With DFT-PBE, we obtain for a neutral vacancy on the sulfur sublattice in pyrite-type CuS$_2$ (24-atom supercell) a density of electronic states g(E) within roughly 0.4 eV on either side of the Fermi level of 0.537 states/eV per atom.
Calculations on HfZrMo2Si2 (Pmc21) with rev-vdW-DF2+U yield a density of electronic states g(E) within roughly 0.4 eV on either side of the Fermi level of 0.413 states/eV per atom.
Calculations on silver at the titanium position in Zr$_3$Ti$_2$Si$_3$ (P6$_3$/mcm) (1 in every 8 substituted) with DFT (r2SCAN) yield a density of electronic states g(E) within roughly 0.4 eV on either side of the Fermi level of 0.564 states/eV per atom.
With DFT-PBE, we obtain for Ru$_3$Pt (P$\bar{6}$m2) (-1% biaxial strain in the (0001) plane) a density of electronic states g(E) within roughly 0.4 eV on either side of the Fermi level of 1.020 states/eV per atom.
With PBE+D3(BJ), we obtain for α-ThSi2-type LaSi$_2$ a density of electronic states g(E) within roughly 0.4 eV on either side of the Fermi level of 0.431 states/eV per atom.
With DFT-PBE, we obtain for a neutral vacancy on the sulfur sublattice in TaPbS$_2$ (P6$_3$/mmc) (32-atom supercell) (remark: doubtful) a density of electronic states g(E) within roughly 0.4 eV on either side of the Fermi level of 0.335 states/eV per atom.
With DFT-PBEsol, we obtain for a neutral palladium interstitial in kotulskite (PdTe) (32-atom supercell) a density of electronic states g(E) within roughly 0.4 eV on either side of the Fermi level of 0.506 states/eV per atom.
Calculations on RuB$_2$ (Pmmn) with AM05 yield a density of electronic states g(E) within roughly 0.4 eV on either side of the Fermi level of 0.258 states/eV per atom.
Calculations on nickel at the zinc position in Ta$_2$ZnS$_4$ (P$\bar{3}$m1) (1 in every 4 substituted) with vdW-DF (remark: doubtful) yield a density of electronic states g(E) within roughly 0.4 eV on either side of the Fermi level of 0.219 states/eV per atom and a degree of spin polarisation around E$_F$ of -24.51 %.
With DFT-PBEsol, we obtain for indium at the silver position (next to 9 Ag and 3 Al) in Ag$_4$Al (R$\bar{3}$m) (with 6.25% indium) a density of electronic states g(E) within roughly 0.4 eV on either side of the Fermi level of 0.293 states/eV per atom.
With DFT-PBE, we obtain for Ti$_4$Si$_3$Ge (P2/m) a density of electronic states g(E) within roughly 0.4 eV on either side of the Fermi level of 0.650 states/eV per atom.
With DFT-PBEsol, we obtain for RbKBa6 (P-6m2) a density of electronic states g(E) within roughly 0.4 eV on either side of the Fermi level of 1.582 states/eV per atom.
Calculations on a neutral vacancy on the strontium sublattice in Sr$_2$CuO$_3$ (Immm) (30-atom supercell) with DFT-PBE yield a density of electronic states g(E) within roughly 0.4 eV on either side of the Fermi level of 0.172 states/eV per atom.
With SCAN, we obtain for germanium at the silicon position in CaF2-type NiSi$_2$ (1 in every 16 substituted) a density of electronic states g(E) within roughly 0.4 eV on either side of the Fermi level of 0.275 states/eV per atom.
With DFT (LDA), we obtain for TiSb$_2$ (I4/mcm) a density of electronic states g(E) within roughly 0.4 eV on either side of the Fermi level of 0.458 states/eV per atom.
Calculations on neutral antisite titanium on the aluminum sublattice in Ti$_2$CuAl (Cmmm) (32-atom supercell) with DFT-PBEsol yield a density of electronic states g(E) within roughly 0.4 eV on either side of the Fermi level of 1.006 states/eV per atom.
Calculations on Ru2CoAl3 (Cmmm) with DFT-PBEsol (remark: doubtful) yield a density of electronic states g(E) within roughly 0.4 eV on either side of the Fermi level of 0.656 states/eV per atom.
Calculations on Pt$_2$Pd$_2$GeSi$_3$ (Pm) with DFT-PBEsol yield a density of electronic states g(E) within roughly 0.4 eV on either side of the Fermi level of 0.257 states/eV per atom.
Calculations on indium at the aluminum position (next to 8 Al, 2 Ti and 2 W) in TiWAl$_6$ (C2/m) (1 in every 18 substituted) with DFT (r2SCAN) yield a density of electronic states g(E) within roughly 0.4 eV on either side of the Fermi level of 0.255 states/eV per atom.
With DFT (LDA), we obtain for copper at the manganese position in Mn$_2$AgAl (P4/mmm) (with 6.25% copper) (remark: not the ground state) a density of electronic states g(E) within roughly 0.4 eV on either side of the Fermi level of 0.850 states/eV per atom, a degree of spin polarisation around E$_F$ of -18.74 %, a net spin magnetic moment per cell of 38.38 Bohr magnetons and a largest local magnetic moment (spin contribution) of 2.577 Bohr magnetons.
With DFT (r2SCAN), we obtain for a neutral vacancy on the tungsten sublattice in WP (P$\bar{6}$m2) (36-atom supercell) a density of electronic states g(E) within roughly 0.4 eV on either side of the Fermi level of 0.372 states/eV per atom.
Calculations on Hf$_6$AlSiC$_4$ (P$\bar{6}$m2) with DFT-PBE yield a density of electronic states g(E) within roughly 0.4 eV on either side of the Fermi level of 0.257 states/eV per atom.
Calculations on Hf$_2$Ti$_2$VN$_5$ (I4mm) with DFT-PBEsol yield a density of electronic states g(E) within roughly 0.4 eV on either side of the Fermi level of 0.487 states/eV per atom.
With DFT-PBEsol, we obtain for neutral antisite arsenic on the iron sublattice in KFe$_2$As$_2$ (I4/mmm) (25-atom supercell) a density of electronic states g(E) within roughly 0.4 eV on either side of the Fermi level of 0.714 states/eV per atom, a degree of spin polarisation around E$_F$ of -17.59 %, a net spin magnetic moment per cell of 2.094 Bohr magnetons and a largest local magnetic moment (spin contribution) of 1.542 Bohr magnetons.
With DFT-PBE, we obtain for yttrium at the strontium position in SrNb$_3$O$_6$ (R3m) (1 in every 7 substituted) a density of electronic states g(E) within roughly 0.4 eV on either side of the Fermi level of 0.441 states/eV per atom.
With DFT-PBE, we obtain for neutral antisite palladium on the zinc sublattice (next to 8 Cd, 2 Pt and 2 Zn) in PdPtCd$_4$Zn$_2$ (Pmm2) (32-atom supercell) a density of electronic states g(E) within roughly 0.4 eV on either side of the Fermi level of 0.342 states/eV per atom.
With SCAN, we obtain for bismuth at the osmium position in rutile-type OsO$_2$ (1 in every 8 substituted) a density of electronic states g(E) within roughly 0.4 eV on either side of the Fermi level of 0.425 states/eV per atom.
Calculations on Al with DFT-PBE yield a density of electronic states g(E) within roughly 0.4 eV on either side of the Fermi level of 0.423 states/eV per atom, a Drude plasma energy ħω_p averaged over directions of 12.47 eV and a (ρλ)_avg over directions of 5.026 10⁻¹⁶ Ω m². When it is measured, the plasma energy is 12.5 eV (298 K, intraband Drude strength, optical) and the product of resistivity and mean free path is 7.6 10⁻¹⁶ Ω m² (single crystal, by Fuchs' model, residual resistivity against thickness).
With DFT-PBEsol, we obtain for a neutral Pt vacancy in Pt (Fm-3m) (27-atom cell) a density of electronic states g(E) within roughly 0.4 eV on either side of the Fermi level of 1.386 states/eV per atom.
Calculations on a substitutional nickel atom in hcp Ir (P6$_3$/mmc) (1 in every 36 substituted) with DFT-PBEsol yield a density of electronic states g(E) within roughly 0.4 eV on either side of the Fermi level of 1.145 states/eV per atom.
With DFT-PBEsol, we obtain for TiAl$_3$ (Cmmm) a density of electronic states g(E) within roughly 0.4 eV on either side of the Fermi level of 0.575 states/eV per atom.
Calculations on gold at the rhodium position in RhAl$_3$ (P4/mmm) (1 in every 8 substituted) with rev-vdW-DF2 yield a density of electronic states g(E) within roughly 0.4 eV on either side of the Fermi level of 0.404 states/eV per atom.